Calculated properties

formula & symmetry & functional & remark & volume [Å³ per atom] & expt. \\
\hline
ordered SrMg0.5Zn0.5 & P4/mmm, no. 123 & HSE06 & - & 33.9 & - \\
Fe8SbAs2P & Imm2 & r²SCAN & doubtful & 14.4 & - \\
ZnS & P3m1, no. 156 & PET-MAD-S 1.6 (machine-learned potential) & - & 19.6 & ZnS (8-layer polytype, P63mc): volume 19.71 Å³/atom (diffraction) \\
SbVO4 & C2, no. 5 & SevenNet-0+D3(BJ) (machine-learned potential) & - & 15.9 & - \\